Simulation summary

At the PET-OMAD-S (machine-learned potential) level, Al7InP5As3 in Cm, no. 8 (remark: without LO-TO splitting) shows a highest phonon wavenumber at q = 0 (without LO–TO splitting) of 444 cm-1.

According to PET-OMAD-S (machine-learned potential), lithium tantalate in Cmcm, no. 63 (-1% (100) biaxial strain) has a lowest optical phonon frequency at Γ (imaginary shown as negative) of 89.74 cm-1.

According to MACE-MPA-0 (machine-learned potential), TiZrHfO6 in Imm2, no. 44 has a cell volume per atom of 10.6 A^3/atom.

At the PBE+D3(BJ) level, AlB7N6P2 in Cm, no. 8 (1.5 GPa) shows a calculated minimum direct energy gap of 0.816 eV.

At the DFT (PBE) level, filled skutterudite LaRu4As12 in Im-3 shows a formation energy per atom of -0.48 eV atom⁻¹.

According to r2SCAN+D3(BJ), GaInAs2 in P3m1, no. 156 has a bulk modulus B0 of 64 GPa.

According to WC, VHf3O8 in C2/m, no. 12 has a calculated Eg of 0.00 eV.

At the DFT (PBEsol) level, ScCsRb2F6 in I4/m, no. 87 (+2.4% (110) biaxial strain) shows a calculated minimum direct energy gap of 6.118 eV.

According to PBE+D3(BJ), MoVSSeTe2 in P3m1, no. 156 (0.5 GPa) has a lattice parameter a of 3.356 Å, a unit-cell edge length c of 25.44 Å, a calculated density of 6.868 g cm⁻³, a mean nearest-neighbour distance of 2.524 Å, a shortest bond length from Mo to its first coordination sphere of 2.422 Å and a maximum first-shell Mo–neighbour separation r_max of 2.717 Å.

According to GW (G0W0@PBEsol), wurtzite beryllium telluride in P6_3mc, no. 186 (-1.5% (0001) biaxial strain) has a calculated Eg of 2.91 eV. Measurements on unstrained BeTe (zinc blende, F-43m) find a band gap of 2.8 eV (300 K, indirect, optical reflection).

At the MS2 level, NbBiCa2O6 in Pmm2, no. 25 shows a calculated Eg of 1.60 eV.

At the DFT (PBE) level, Al3InP4 in R3m, no. 160 (+0.75% (10-10) biaxial strain) shows a cell volume per atom of 22.4 A^3/atom.

At the DFT (PBE) level, NbTaLi2O6 in R-3, no. 148 (2 GPa) (remark: doubtful) shows a direction-averaged hole mass mh (harmonic mean) of 1.766 m₀.

According to DFT (PBEsol), rhombohedral KNbO3 in R3m (started as R3m) has a formation energy per atom of -2.60 eV atom⁻¹. In experiments on KNbO3 (orthorhombic perovskite, Amm2), the formation enthalpy is -1336 kJ/mol (powder, 298 K, oxide melt solution calorimetry with thermochemical cycle).

At the PET-OMat-S (machine-learned potential) level, BST50 in Cm, no. 8 ([100]–[010] shear strain: +1.5%) shows an E_strain of 0.089 meV/atom and a tangential stress of 0.114 GPa.

According to PBE+SOC, MgS in Fm-3m (on the lattice of MgSe) has a calculated Eg of 2.36 eV.